Relaxed structures from a DFT study of Ni on As's site in As2Se3 (P21/c)

They can include metastable forms and reference structures, such as a clean host or a free molecule. Learned potentials proposed many of the starting structures, and made any amorphous part.

A periodic cell (As23NiSe36, charge -1), relaxed in r2SCAN+rVV10 with forces of up to 0.18 eV/Å left:
60
Lattice="0 9.9959 0 0.1042 0 12.0943 12.9675 0 0.0064" pbc="T T T"
As 8.104 6.718 0.14
As 3.756 6.761 0.124
As 12.391 6.762 0.11
Se 0.047 8.835 1.139
Se 4.442 8.812 1.158
Se 8.751 8.78 1.175
Se 1.94 1.997 1.404
Se 6.233 1.939 1.491
Se 10.593 1.955 1.539
Se 10.91 5.886 1.84
Se 2.219 5.959 1.833
Se 6.572 5.896 1.852
As 5.994 8.019 2.844
As 1.615 8.089 2.824
As 10.312 7.992 2.856
As 0.477 2.94 3.15
As 4.793 2.969 3.196
As 9.355 2.94 3.388
Se 4.171 0.868 4.216
Se 12.798 0.866 4.155
Se 8.55 0.827 4.256
Se 0.247 7.033 4.546
Se 8.922 6.943 4.572
Se 4.577 7.017 4.561
Se 2.113 3.824 4.752
Se 6.352 3.753 4.869
Se 10.851 3.59 5.115
As 7.028 1.705 5.921
As 2.662 1.824 5.908
Ni 12.433 2.234 5.905
As 1.609 8.298 6.148
As 6.004 8.197 6.178
As 10.302 8.209 6.162
Se 6.631 6.13 7.217
Se 11.027 6.137 7.18
Se 2.298 6.235 7.179
Se 8.474 2.892 7.511
Se 4.111 3.013 7.502
Se 12.883 3.405 7.755
Se 8.797 9.024 7.898
Se 0.083 9.12 7.854
Se 4.502 9.085 7.884
As 8.213 6.896 8.882
As 3.866 6.972 8.867
As 12.544 6.97 8.876
As 2.7 2.035 9.237
As 11.387 2.181 9.17
As 7.058 1.951 9.254
Se 2.244 4.146 10.309
Se 6.47 4.054 10.271
Se 10.678 4.155 10.381
Se 6.82 7.925 10.605
Se 2.476 7.99 10.598
Se 11.108 7.981 10.583
Se 4.277 1.175 10.871
Se 8.635 1.175 10.933
Se 12.905 1.281 10.859
As 4.948 3.179 11.991
As 0.662 3.272 11.959
As 9.221 3.196 12.077

A periodic cell (As23NiSe36, charge -1, net moment 2 μB), relaxed in r2SCAN+rVV10 with forces of up to 0.18 eV/Å left:
60
Lattice="0 9.9959 0 0.1042 0 12.0943 12.9675 0 0.0064" pbc="T T T"
As 8.094 6.718 0.146
As 3.744 6.759 0.139
As 12.393 6.772 0.128
Se 0.062 8.836 1.164
Se 4.419 8.811 1.174
Se 8.726 8.783 1.175
Se 1.968 2.016 1.457
Se 6.245 1.959 1.482
Se 10.614 1.986 1.5
Se 2.215 5.946 1.851
Se 6.559 5.9 1.861
Se 10.907 5.915 1.855
As 1.627 8.077 2.846
As 5.979 8.024 2.853
As 10.294 8.03 2.86
As 0.496 2.917 3.211
As 4.854 2.989 3.206
As 9.188 3.013 3.221
Se 4.246 0.888 4.224
Se 12.915 0.847 4.266
Se 8.649 0.877 4.263
Se 0.253 7.032 4.571
Se 4.576 7.014 4.58
Se 8.87 7.052 4.58
Se 2.102 3.807 4.822
Se 6.435 3.768 4.871
Se 10.646 3.878 4.851
Ni 11.71 2.078 5.832
As 7.101 1.716 5.921
As 2.731 1.795 5.925
As 5.993 8.216 6.188
As 10.296 8.228 6.186
As 1.635 8.275 6.173
Se 2.297 6.211 7.21
Se 6.633 6.153 7.23
Se 10.99 6.154 7.203
Se 8.549 2.901 7.513
Se 4.164 3.019 7.51
Se 12.867 3.099 7.604
Se 8.788 9.049 7.918
Se 0.104 9.106 7.877
Se 4.49 9.087 7.902
As 8.211 6.916 8.899
As 3.861 6.972 8.887
As 12.522 6.969 8.888
As 2.744 2.035 9.233
As 7.101 1.953 9.243
As 11.447 2.035 9.188
Se 2.234 4.132 10.304
Se 6.518 4.061 10.263
Se 10.779 4.089 10.289
Se 6.807 7.93 10.62
Se 2.471 7.995 10.614
Se 11.103 7.984 10.604
Se 4.32 1.185 10.883
Se 8.652 1.163 10.923
Se 12.999 1.23 10.896
As 4.975 3.206 11.971
As 9.297 3.2 12.002
As 0.675 3.253 11.976

A periodic cell (As23NiSe36, charge +1), relaxed in r2SCAN+rVV10 with forces of up to 0.22 eV/Å left:
60
Lattice="0 9.9959 0 0.1042 0 12.0943 12.9675 0 0.0064" pbc="T T T"
As 3.912 6.749 0.146
As 12.636 6.816 0.12
As 8.309 6.79 0.168
Se 4.609 8.809 1.162
Se 8.951 8.842 1.235
Se 0.233 8.899 1.182
Se 6.117 2.015 1.506
Se 10.449 2.251 1.469
Se 1.634 2.116 1.588
Se 11.118 5.931 1.799
Se 6.757 5.92 1.851
Se 2.379 5.961 1.86
As 10.601 8.036 2.809
As 1.829 8.099 2.836
As 6.123 8.015 2.868
As 8.926 3.241 3.089
As 4.688 3.02 3.213
As 0.265 3.221 3.305
Se 4.074 0.904 4.183
Se 12.338 1.229 4.365
Se 9.005 1.18 4.465
Se 9.228 6.86 4.555
Se 4.717 6.971 4.563
Se 0.433 7.063 4.551
Se 1.957 3.849 4.919
Se 6.297 3.751 4.902
Se 10.263 4.229 4.857
As 7.015 1.701 5.885
As 2.555 1.756 5.897
Ni 10.707 2.081 5.853
As 6.158 8.128 6.18
As 10.612 8.108 6.237
As 1.831 8.23 6.194
Se 11.267 6.021 7.242
Se 6.81 6.08 7.241
Se 2.488 6.162 7.224
Se 12.345 2.734 7.334
Se 8.486 2.785 7.496
Se 4.022 2.877 7.523
Se 9.021 8.945 7.872
Se 0.273 9.027 7.89
Se 4.683 9.023 7.897
As 4.049 6.922 8.907
As 8.391 6.855 8.903
As 12.779 6.898 8.934
As 11.134 1.83 9.238
As 6.938 1.829 9.29
As 2.622 1.909 9.268
Se 10.581 4.021 10.108
Se 6.361 4.007 10.168
Se 2.06 4.035 10.255
Se 6.996 7.917 10.605
Se 11.295 7.929 10.581
Se 2.649 7.976 10.604
Se 4.221 1.144 10.933
Se 12.802 1.189 10.901
Se 8.444 1.145 11.019
As 4.866 3.221 11.94
As 0.437 3.271 11.911
As 9.095 3.304 11.883

A periodic cell (As23NiSe36, charge +1, net moment 2 μB), relaxed in r2SCAN+rVV10 with forces of up to 0.15 eV/Å left:
60
Lattice="0 9.9959 0 0.1042 0 12.0943 12.9675 0 0.0064" pbc="T T T"
As 3.835 6.76 0.133
As 12.554 6.81 0.11
As 8.231 6.8 0.175
Se 4.525 8.805 1.179
Se 0.14 8.885 1.179
Se 8.878 8.841 1.263
Se 1.826 2.127 1.425
Se 6.164 1.986 1.492
Se 10.539 2.202 1.505
Se 6.685 5.889 1.843
Se 11.054 5.903 1.801
Se 2.293 5.972 1.84
As 10.533 8.007 2.819
As 1.728 8.093 2.844
As 6.043 7.976 2.867
As 4.804 2.976 3.249
As 0.454 3.117 3.19
As 9 3.126 3.151
Se 12.643 1.059 4.145
Se 4.184 0.855 4.197
Se 9.178 1.146 4.616
Se 4.645 6.946 4.571
Se 9.134 6.872 4.562
Se 0.355 7.009 4.552
Se 6.438 3.729 4.901
Se 2.047 3.788 4.883
Se 10.315 4.227 4.874
Ni 11.149 2.145 5.564
As 2.674 1.714 5.9
As 7.138 1.726 6
As 6.055 8.145 6.185
As 10.54 8.095 6.225
As 1.747 8.218 6.17
Se 2.399 6.168 7.231
Se 11.185 6.016 7.265
Se 6.718 6.11 7.254
Se 12.434 2.812 7.366
Se 4.115 2.889 7.503
Se 8.38 2.928 7.68
Se 0.198 9.033 7.87
Se 8.959 8.957 7.864
Se 4.575 9.058 7.893
As 8.303 6.881 8.913
As 12.713 6.918 8.941
As 3.966 6.952 8.906
As 11.158 1.941 9.227
As 2.678 1.957 9.242
As 6.909 1.901 9.356
Se 2.123 4.106 10.184
Se 10.611 4.09 10.185
Se 6.361 4.054 10.283
Se 11.224 7.949 10.585
Se 2.564 8 10.609
Se 6.93 7.957 10.624
Se 12.842 1.237 10.852
Se 4.198 1.16 10.956
Se 8.522 1.167 11.017
As 0.546 3.309 11.865
As 9.155 3.284 11.95
As 4.845 3.226 12.001

A periodic cell (As23NiSe36, charge +3), relaxed in r2SCAN+rVV10 with forces of up to 0.15 eV/Å left:
60
Lattice="0 9.9959 0 0.1042 0 12.0943 12.9675 0 0.0064" pbc="T T T"
As 3.91 6.743 0.111
As 8.309 6.782 0.139
As 12.675 6.772 0.118
Se 4.57 8.801 1.149
Se 0.262 8.838 1.214
Se 8.981 8.822 1.225
Se 6.233 1.978 1.465
Se 10.408 2.322 1.532
Se 1.528 2.06 1.759
Se 2.394 5.902 1.826
Se 6.723 5.922 1.8
Se 11.147 5.879 1.791
As 6.106 8.022 2.834
As 10.635 8.001 2.766
As 1.866 8.016 2.851
As 8.717 3.363 2.994
As 4.692 2.971 3.107
As 0.328 3.316 3.418
Se 4.24 0.852 4.171
Se 8.789 1.307 4.404
Se 9.184 6.847 4.525
Se 0.446 6.971 4.548
Se 4.699 7.019 4.544
Se 10.047 4.474 4.738
Se 6.195 3.891 4.809
Se 2.095 3.826 4.952
Se 12.227 1.468 5.139
As 2.78 1.733 5.907
As 6.834 1.85 5.877
Ni 10.219 2.268 5.964
As 10.679 8.116 6.244
As 1.837 8.169 6.171
As 6.115 8.191 6.168
Se 12.184 2.743 7.125
Se 2.493 6.139 7.246
Se 6.792 6.143 7.205
Se 11.203 6.025 7.267
Se 8.409 2.972 7.426
Se 4.128 2.916 7.574
Se 0.224 8.983 7.836
Se 9.038 8.982 7.814
Se 4.636 9.072 7.887
As 8.387 6.898 8.865
As 12.774 6.871 8.934
As 4.052 6.955 8.906
As 7.009 1.774 9.259
As 2.74 1.866 9.295
As 11.151 1.565 9.368
Se 10.799 3.874 10.02
Se 6.491 3.971 10.142
Se 2.091 3.947 10.362
Se 7.01 7.939 10.592
Se 11.297 7.859 10.594
Se 2.622 7.981 10.595
Se 12.879 1.027 10.93
Se 4.373 1.095 10.908
Se 8.619 1.093 10.936
As 9.195 3.281 11.795
As 0.399 3.166 11.942
As 4.981 3.197 11.899

A periodic cell (As23NiSe36, charge +3, net moment 2 μB), relaxed in r2SCAN+rVV10 with forces of up to 0.17 eV/Å left:
60
Lattice="0 9.9959 0 0.1042 0 12.0943 12.9675 0 0.0064" pbc="T T T"
As 3.822 6.781 0.119
As 12.594 6.815 0.074
As 8.23 6.78 0.151
Se 4.492 8.819 1.181
Se 8.903 8.794 1.291
Se 0.035 8.863 1.273
Se 6.278 1.943 1.543
Se 10.466 2.211 1.492
Se 1.638 2.021 1.671
Se 11.068 5.82 1.699
Se 2.268 5.938 1.804
Se 6.632 5.888 1.782
As 10.594 7.911 2.75
As 1.737 8.04 2.847
As 6.019 7.972 2.844
As 8.844 3.252 2.969
As 4.77 2.979 3.198
As 0.392 3.264 3.355
Se 4.244 0.861 4.221
Se 8.954 1.275 4.448
Se 10.363 4.458 4.583
Se 9.185 6.644 4.594
Se 0.377 6.97 4.561
Se 4.617 6.959 4.556
Se 12.317 1.436 4.712
Se 2.122 3.831 4.923
Se 6.326 3.846 4.865
As 2.761 1.757 5.929
As 7.024 1.821 5.928
Ni 10.489 2.366 5.909
As 6.068 8.126 6.152
As 1.752 8.197 6.173
As 10.646 8.087 6.258
Se 12.347 2.76 7.259
Se 11.175 6.005 7.306
Se 6.702 6.11 7.279
Se 2.406 6.173 7.272
Se 8.613 2.939 7.404
Se 4.141 2.97 7.555
Se 0.119 9.012 7.817
Se 8.981 8.957 7.792
Se 4.586 9.075 7.849
As 8.332 6.902 8.893
As 3.968 6.999 8.928
As 12.724 6.906 8.955
As 6.947 1.849 9.343
As 11.223 1.757 9.258
As 2.838 1.907 9.296
Se 10.729 3.971 10.084
Se 6.515 4.063 10.24
Se 2.227 3.97 10.376
Se 11.218 7.923 10.583
Se 6.957 7.967 10.609
Se 2.561 8.063 10.619
Se 4.631 1.12 10.806
Se 12.906 1.121 10.893
Se 8.535 1.108 10.983
As 9.188 3.267 11.834
As 0.507 3.196 11.944
As 5.043 3.198 11.997

A periodic cell (As23NiSe36, charge -3), relaxed in r2SCAN+rVV10:
60
Lattice="0 9.9959 0 0.1042 0 12.0943 12.9675 0 0.0064" pbc="T T T"
As 4.47 3.004 0.016
As 3.723 6.766 0.141
As 12.395 6.791 0.13
As 8.076 6.675 0.163
Se 4.408 8.842 1.139
Se 8.741 8.764 1.157
Se 0.018 8.864 1.213
Se 2.416 2.164 1.314
Se 10.546 1.965 1.438
Se 6.095 1.945 1.526
Se 6.515 5.908 1.873
Se 10.935 5.893 1.858
Se 2.206 5.973 1.864
As 5.965 8.064 2.825
As 10.289 8.01 2.868
As 1.602 8.122 2.873
As 9.16 3.007 3.15
As 4.822 2.987 3.34
As 0.083 2.745 3.532
Se 8.65 0.84 4.162
Se 4.22 0.871 4.305
Se 0.128 0.566 4.45
Se 0.27 6.996 4.582
Se 4.576 7.04 4.559
Se 8.832 7.066 4.581
Se 1.997 3.781 4.758
Se 10.602 3.984 4.769
Se 6.515 3.737 4.899
Ni 12.004 2.386 5.48
As 7.253 1.692 5.929
As 2.582 1.791 5.897
As 6.016 8.229 6.176
As 10.275 8.221 6.206
As 1.641 8.251 6.188
Se 6.522 6.133 7.243
Se 10.986 6.123 7.203
Se 2.33 6.171 7.211
Se 8.774 2.857 7.424
Se 4.126 3.061 7.419
Se 12.853 3.067 7.586
Se 8.751 8.944 7.932
Se 0.102 9.046 7.896
Se 4.481 9.077 7.876
As 8.139 6.751 8.924
As 12.52 6.905 8.895
As 3.873 6.957 8.896
As 2.759 2.087 9.148
As 11.558 2.007 9.231
As 7.133 2.19 9.165
Se 6.689 4.267 10.195
Se 10.837 4.073 10.326
Se 2.334 4.189 10.258
Se 4.516 1.155 10.631
Se 6.811 7.885 10.631
Se 2.447 7.979 10.604
Se 11.097 7.963 10.589
Se 8.583 1.192 10.86
Se 0.187 1.258 10.962
As 9.228 3.218 11.935
As 0.884 3.282 12.036

A periodic cell (As23NiSe36, charge -2, net moment 1 μB), relaxed in r2SCAN+rVV10 with forces of up to 0.17 eV/Å left:
60
Lattice="0 9.9959 0 0.1042 0 12.0943 12.9675 0 0.0064" pbc="T T T"
As 8.069 6.723 0.141
As 12.38 6.74 0.105
As 3.728 6.766 0.124
Se 0.026 8.817 1.115
Se 4.405 8.829 1.145
Se 8.729 8.782 1.17
Se 1.964 1.966 1.402
Se 6.266 1.919 1.494
Se 10.611 1.923 1.537
Se 6.534 5.905 1.849
Se 10.896 5.88 1.847
Se 2.195 5.957 1.824
As 5.953 8.046 2.831
As 10.292 7.995 2.849
As 1.602 8.125 2.816
As 0.422 2.813 3.182
As 4.788 2.911 3.207
As 9.435 2.972 3.436
Se 12.998 0.67 4.148
Se 8.56 0.841 4.275
Se 4.16 0.852 4.264
Se 4.545 7.03 4.548
Se 0.24 7.054 4.537
Se 8.906 6.96 4.567
Se 2.11 3.854 4.677
Se 6.363 3.753 4.847
Se 10.998 3.521 5.098
As 7.049 1.73 5.927
As 2.496 1.891 5.918
Ni 12.733 2.134 5.911
As 1.592 8.341 6.131
As 5.971 8.225 6.155
As 10.285 8.245 6.152
Se 6.611 6.161 7.205
Se 10.997 6.183 7.18
Se 2.264 6.264 7.167
Se 8.499 2.945 7.503
Se 4.025 3.063 7.504
Se 13.029 3.384 7.821
Se 13.009 9.15 7.835
Se 8.764 9.042 7.887
Se 4.478 9.09 7.876
As 8.194 6.916 8.877
As 3.831 6.979 8.858
As 12.52 6.992 8.875
As 11.476 2.18 9.151
As 7.098 1.994 9.25
As 2.64 2.114 9.259
Se 6.511 4.075 10.298
Se 2.294 4.189 10.423
Se 10.737 4.158 10.366
Se 6.795 7.937 10.601
Se 2.453 8.005 10.591
Se 11.09 7.985 10.596
Se 4.309 1.186 10.828
Se 8.682 1.173 10.904
Se 12.942 1.272 10.881
As 4.97 3.151 11.994
As 0.679 3.254 12.015
As 9.291 3.176 12.068

A periodic cell (As23NiSe36, net moment 1 μB), relaxed in r2SCAN+rVV10 with forces of up to 0.17 eV/Å left:
60
Lattice="0 9.9959 0 0.1042 0 12.0943 12.9675 0 0.0064" pbc="T T T"
As 3.88 6.722 0.146
As 12.567 6.771 0.125
As 8.28 6.791 0.161
Se 4.572 8.788 1.149
Se 0.218 8.858 1.131
Se 8.914 8.861 1.19
Se 6.096 1.996 1.496
Se 1.744 2.105 1.457
Se 10.514 2.167 1.462
Se 11.052 5.952 1.845
Se 6.756 5.929 1.872
Se 2.347 5.958 1.868
As 1.772 8.1 2.832
As 10.534 8.091 2.825
As 6.107 8.029 2.858
As 0.32 3.025 3.243
As 4.73 2.985 3.246
As 9.053 3.122 3.171
Se 4.094 0.872 4.196
Se 12.623 0.952 4.215
Se 0.383 7.053 4.548
Se 9.171 1.091 4.583
Se 4.712 6.984 4.564
Se 9.122 7.063 4.561
Se 6.393 3.694 4.89
Se 1.954 3.797 4.875
Se 10.374 4.075 4.926
Ni 11.06 2.009 5.737
As 2.565 1.735 5.899
As 7.113 1.692 5.952
As 1.79 8.235 6.179
As 6.117 8.176 6.189
As 10.527 8.207 6.229
Se 6.79 6.117 7.211
Se 11.19 6.107 7.206
Se 2.461 6.157 7.188
Se 12.481 2.892 7.382
Se 4.045 2.888 7.507
Se 8.337 2.886 7.65
Se 0.29 9.046 7.913
Se 4.621 9.041 7.905
Se 8.966 9.014 7.917
As 4.016 6.915 8.881
As 8.35 6.892 8.894
As 12.726 6.905 8.907
As 11.172 1.936 9.159
As 2.601 1.956 9.237
As 6.852 1.886 9.338
Se 2.073 4.087 10.22
Se 10.573 4.064 10.161
Se 6.28 4.033 10.262
Se 2.612 7.934 10.598
Se 6.946 7.919 10.609
Se 11.267 7.934 10.578
Se 12.799 1.236 10.85
Se 4.125 1.148 10.95
Se 8.44 1.17 11.01
As 0.482 3.291 11.895
As 9.124 3.278 11.937
As 4.774 3.209 11.995

A periodic cell (As23NiSe36, net moment 3 μB), relaxed in r2SCAN+rVV10:
60
Lattice="0 9.9959 0 0.1042 0 12.0943 12.9675 0 0.0064" pbc="T T T"
As 3.862 6.735 0.161
As 8.247 6.782 0.191
As 12.539 6.788 0.16
Se 4.546 8.804 1.156
Se 0.239 8.866 1.153
Se 8.885 8.869 1.186
Se 1.841 2.116 1.415
Se 6.102 2.031 1.486
Se 10.52 2.097 1.461
Se 2.342 5.946 1.885
Se 6.719 5.932 1.898
Se 11.04 5.962 1.881
As 1.776 8.088 2.855
As 6.095 8.055 2.86
As 10.467 8.106 2.854
As 0.4 3.065 3.154
As 9.089 3.067 3.184
As 4.764 3.021 3.256
Se 12.708 0.961 4.112
Se 4.146 0.892 4.186
Se 9.095 1.045 4.602
Se 0.369 7.048 4.561
Se 4.707 7.017 4.579
Se 9.016 7.188 4.585
Se 10.526 4.129 4.744
Se 6.434 3.734 4.89
Se 1.959 3.79 4.867
Ni 11.189 2.044 5.505
As 2.603 1.725 5.882
As 7.109 1.727 5.99
As 1.771 8.221 6.199
As 6.099 8.223 6.207
As 10.505 8.209 6.232
Se 2.455 6.149 7.199
Se 11.12 6.09 7.221
Se 6.776 6.156 7.215
Se 12.417 2.647 7.414
Se 4.041 2.891 7.496
Se 8.376 2.935 7.655
Se 0.267 9.011 7.936
Se 4.586 9.048 7.928
Se 8.967 9.015 7.949
As 3.999 6.917 8.898
As 8.331 6.897 8.916
As 12.671 6.875 8.916
As 2.606 1.936 9.222
As 11.14 1.836 9.252
As 6.866 1.942 9.317
Se 10.603 4.007 10.194
Se 2.04 4.082 10.155
Se 6.308 4.08 10.268
Se 2.583 7.929 10.611
Se 6.928 7.92 10.633
Se 11.239 7.922 10.599
Se 4.155 1.162 10.927
Se 12.826 1.174 10.896
Se 8.41 1.174 11.011
As 0.514 3.264 11.871
As 4.781 3.232 11.976
As 9.134 3.255 11.97

A periodic cell (As23NiSe36, charge +2, net moment 1 μB), relaxed in r2SCAN+rVV10 with forces of up to 0.12 eV/Å left:
60
Lattice="0 9.9959 0 0.1042 0 12.0943 12.9675 0 0.0064" pbc="T T T"
As 3.92 6.758 0.148
As 12.67 6.805 0.13
As 8.338 6.794 0.178
Se 4.622 8.815 1.167
Se 0.247 8.89 1.199
Se 8.975 8.851 1.254
Se 6.145 2.033 1.503
Se 10.419 2.318 1.492
Se 1.58 2.126 1.634
Se 6.762 5.918 1.839
Se 11.147 5.907 1.799
Se 2.39 5.943 1.854
As 10.638 8.019 2.789
As 1.857 8.082 2.84
As 6.131 8.013 2.866
As 8.826 3.3 3.043
As 4.674 3.028 3.197
As 0.257 3.298 3.324
Se 4.113 0.889 4.159
Se 8.922 1.238 4.433
Se 12.216 1.364 4.473
Se 9.225 6.83 4.546
Se 0.454 7.033 4.545
Se 4.719 6.983 4.56
Se 10.154 4.391 4.79
Se 6.253 3.809 4.893
Se 1.954 3.821 4.957
As 2.634 1.725 5.9
As 6.956 1.748 5.885
Ni 10.526 2.188 5.878
As 6.162 8.135 6.177
As 1.848 8.205 6.186
As 10.688 8.076 6.251
Se 2.496 6.15 7.239
Se 6.814 6.093 7.246
Se 12.286 2.624 7.294
Se 11.272 5.978 7.272
Se 8.501 2.82 7.456
Se 4.05 2.876 7.54
Se 9.067 8.925 7.847
Se 0.248 8.987 7.865
Se 4.681 9.025 7.891
As 8.412 6.849 8.901
As 4.055 6.932 8.919
As 12.804 6.869 8.953
As 6.942 1.791 9.291
As 11.12 1.76 9.277
As 2.666 1.884 9.283
Se 10.599 3.983 10.062
Se 6.408 3.996 10.156
Se 2.064 4.01 10.261
Se 7.032 7.919 10.607
Se 11.31 7.886 10.593
Se 2.648 7.981 10.614
Se 4.298 1.121 10.92
Se 12.799 1.149 10.924
Se 8.457 1.111 11.018
As 9.08 3.292 11.834
As 4.894 3.221 11.922
As 0.421 3.257 11.903

A periodic cell (As23NiSe36, charge +2, net moment 3 μB), relaxed in r2SCAN+rVV10:
60
Lattice="0 9.9959 0 0.1042 0 12.0943 12.9675 0 0.0064" pbc="T T T"
As 3.883 6.796 0.128
As 12.635 6.858 0.086
As 8.273 6.788 0.156
Se 4.582 8.828 1.191
Se 8.939 8.79 1.31
Se 0.085 8.905 1.28
Se 6.148 2.043 1.514
Se 1.792 2.122 1.504
Se 10.424 2.213 1.481
Se 11.117 5.845 1.693
Se 6.684 5.912 1.803
Se 2.337 5.993 1.827
As 10.624 7.905 2.789
As 6.085 7.985 2.883
As 1.777 8.096 2.857
As 8.873 3.179 3.042
As 4.722 3.042 3.232
As 0.429 3.212 3.205
Se 4.137 0.904 4.18
Se 12.29 1.342 4.224
Se 8.907 1.186 4.479
Se 10.482 4.36 4.567
Se 9.268 6.562 4.612
Se 0.437 6.988 4.563
Se 4.662 6.952 4.569
Se 6.309 3.793 4.917
Se 1.985 3.791 4.952
Ni 10.699 2.305 5.798
As 2.637 1.693 5.918
As 6.984 1.746 5.944
As 6.103 8.117 6.179
As 1.809 8.196 6.19
As 10.694 8.015 6.272
Se 11.261 5.944 7.324
Se 6.74 6.09 7.281
Se 2.45 6.154 7.266
Se 12.389 2.639 7.405
Se 4.062 2.875 7.528
Se 8.421 2.859 7.565
Se 9.054 8.918 7.811
Se 0.171 9.008 7.826
Se 4.637 9.055 7.883
As 8.362 6.869 8.903
As 4.015 6.967 8.926
As 12.79 6.9 8.96
As 11.166 1.85 9.308
As 2.658 1.91 9.271
As 6.915 1.866 9.313
Se 6.374 4.041 10.219
Se 10.605 4.034 10.15
Se 2.087 4.053 10.211
Se 2.615 8.048 10.608
Se 6.996 7.969 10.602
Se 11.275 7.954 10.569
Se 8.46 1.141 11.021
Se 4.249 1.17 10.957
Se 12.823 1.198 10.967
As 0.52 3.292 11.913
As 9.072 3.299 11.874
As 4.867 3.26 11.97

A periodic cell (As23NiSe36, charge -1, atomic moments summing to 1.7 μB), relaxed in r2SCAN+rVV10:
60
Lattice="0 9.9959 0 0.1042 0 12.0943 12.9675 0 0.0064" pbc="T T T"
As 8.104 6.779 0.133
As 12.381 6.79 0.136
As 3.736 6.717 0.164
Se 8.722 8.86 1.141
Se 4.404 8.783 1.175
Se 0.101 8.862 1.154
Se 6.268 1.944 1.453
Se 1.927 1.976 1.495
Se 10.671 2.028 1.536
Se 2.197 5.898 1.865
Se 6.605 5.911 1.854
Se 10.858 5.984 1.868
As 1.617 8.04 2.843
As 5.969 8.015 2.848
As 10.299 8.122 2.836
As 4.801 2.947 3.168
As 0.562 2.998 3.217
As 9.183 3.021 3.194
Se 4.241 0.849 4.226
Se 8.538 0.899 4.168
Se 12.933 0.902 4.254
Se 0.219 7.016 4.568
Se 4.579 6.982 4.571
Se 8.915 7.058 4.555
Se 2.204 3.814 4.82
Se 6.34 3.79 4.841
Se 10.695 3.784 4.902
As 7.021 1.739 5.868
As 2.718 1.774 5.938
As 11.404 1.76 6.005
As 1.631 8.216 6.184
As 5.98 8.192 6.181
As 10.323 8.243 6.173
Se 2.258 6.149 7.232
Se 6.676 6.153 7.232
Se 10.95 6.189 7.235
Se 8.469 2.96 7.439
Se 4.148 2.93 7.557
Se 12.736 2.943 7.576
Se 4.468 9.008 7.904
Se 0.143 9.082 7.908
Se 8.769 9.085 7.868
As 3.838 6.896 8.898
As 8.228 6.97 8.909
As 12.496 6.972 8.93
As 7.288 1.882 9.248
As 2.683 1.965 9.277
Ni 11.329 2.278 9.369
Se 6.628 3.955 10.276
Se 2.167 4.085 10.274
Se 9.327 1.313 10.539
Se 10.896 4.365 10.454
Se 2.471 7.943 10.627
Se 6.791 7.972 10.614
Se 11.122 8.056 10.627
Se 4.294 1.133 10.899
Se 12.85 1.22 10.879
As 5.003 3.16 11.931
As 0.592 3.173 11.957
As 9.439 3.287 11.977

A periodic cell (As23NiSe36, charge +1), relaxed in r2SCAN+rVV10 with forces of up to 0.31 eV/Å left:
60
Lattice="0 9.9959 0 0.1042 0 12.0943 12.9675 0 0.0064" pbc="T T T"
As 3.764 6.78 0.157
As 8.059 6.775 0.168
As 12.567 6.586 0.309
Se 0.026 8.808 1.082
Se 4.427 8.848 1.164
Se 8.799 8.821 1.153
Se 1.774 1.962 1.385
Se 6.292 2.021 1.451
Se 10.605 2.099 1.518
Se 2.274 6.019 1.935
Se 6.554 5.964 1.889
Se 10.933 5.884 1.98
As 1.641 8.177 2.824
As 5.976 8.09 2.865
As 10.342 8.057 2.865
As 0.468 2.992 3.189
As 4.895 3.014 3.211
As 9.15 3.058 3.237
Se 4.319 0.903 4.231
Se 8.532 0.901 4.152
Se 12.893 0.877 4.222
Se 8.937 7.04 4.597
Se 0.29 7.097 4.561
Se 4.57 7.076 4.58
Se 2.111 3.785 4.796
Se 6.442 3.809 4.894
Se 10.683 3.737 4.965
As 11.31 1.631 5.939
As 7.118 1.736 5.913
As 2.746 1.766 5.903
As 10.398 8.188 6.205
As 1.663 8.288 6.215
As 5.987 8.251 6.201
Se 11.053 6.099 7.198
Se 2.35 6.192 7.175
Se 6.661 6.196 7.231
Se 4.137 2.962 7.532
Se 8.614 2.965 7.565
Se 12.582 2.768 7.667
Se 4.494 9.071 7.94
Se 8.882 9.077 7.913
Se 0.131 9.017 7.991
As 12.717 6.775 8.817
As 3.877 6.944 8.906
As 8.207 6.985 8.907
As 2.718 1.96 9.25
Ni 10.934 2.205 9.21
As 7.182 1.99 9.272
Se 2.103 4.063 10.242
Se 6.555 4.069 10.27
Se 10.819 4.312 10.291
Se 9.201 1.429 10.62
Se 11.106 7.301 10.643
Se 2.45 7.951 10.618
Se 6.82 8.021 10.633
Se 12.55 1.33 10.669
Se 4.32 1.184 10.895
As 0.488 3.218 11.878
As 4.97 3.223 11.953
As 9.38 3.424 12.05

A periodic cell (As23NiSe36, charge +1, atomic moments summing to 1.6 μB), relaxed in r2SCAN+rVV10:
60
Lattice="0 9.9959 0 0.1042 0 12.0943 12.9675 0 0.0064" pbc="T T T"
As 3.787 6.775 0.139
As 8.108 6.775 0.124
As 12.476 6.731 0.161
Se 0.098 8.827 1.145
Se 8.792 8.828 1.143
Se 4.436 8.834 1.171
Se 1.82 1.966 1.504
Se 6.248 2.017 1.484
Se 10.636 2.065 1.515
Se 6.594 5.945 1.844
Se 10.927 5.929 1.869
Se 2.269 5.95 1.864
As 1.688 8.077 2.841
As 6.004 8.06 2.843
As 10.342 8.057 2.845
As 4.796 3.023 3.185
As 9.155 3.02 3.229
As 0.435 2.998 3.253
Se 4.22 0.913 4.218
Se 8.521 0.89 4.165
Se 12.848 0.893 4.31
Se 0.29 7.028 4.552
Se 4.596 7.04 4.563
Se 8.934 7.034 4.563
Se 6.374 3.821 4.839
Se 2.07 3.812 4.858
Se 10.66 3.768 4.958
As 7.005 1.746 5.865
As 2.695 1.768 5.927
As 11.29 1.702 6.04
As 1.688 8.213 6.185
As 6.01 8.239 6.173
As 10.369 8.212 6.169
Se 2.366 6.156 7.229
Se 6.679 6.194 7.226
Se 10.998 6.155 7.223
Se 8.47 2.973 7.436
Se 4.127 2.941 7.552
Se 12.631 2.876 7.683
Se 0.164 9.038 7.907
Se 4.502 9.079 7.895
Se 8.834 9.098 7.861
As 12.578 6.9 8.897
As 3.912 6.968 8.902
As 8.244 6.997 8.893
As 7.269 1.933 9.237
As 2.715 1.96 9.283
Ni 11.263 2.153 9.431
Se 2.075 4.048 10.306
Se 6.632 4 10.276
Se 10.719 4.24 10.254
Se 9.32 1.326 10.556
Se 11.15 7.896 10.621
Se 2.487 7.975 10.613
Se 6.836 8.012 10.613
Se 12.852 1.115 10.719
Se 4.307 1.171 10.915
As 4.999 3.218 11.936
As 0.536 3.128 11.954
As 9.36 3.317 12.002
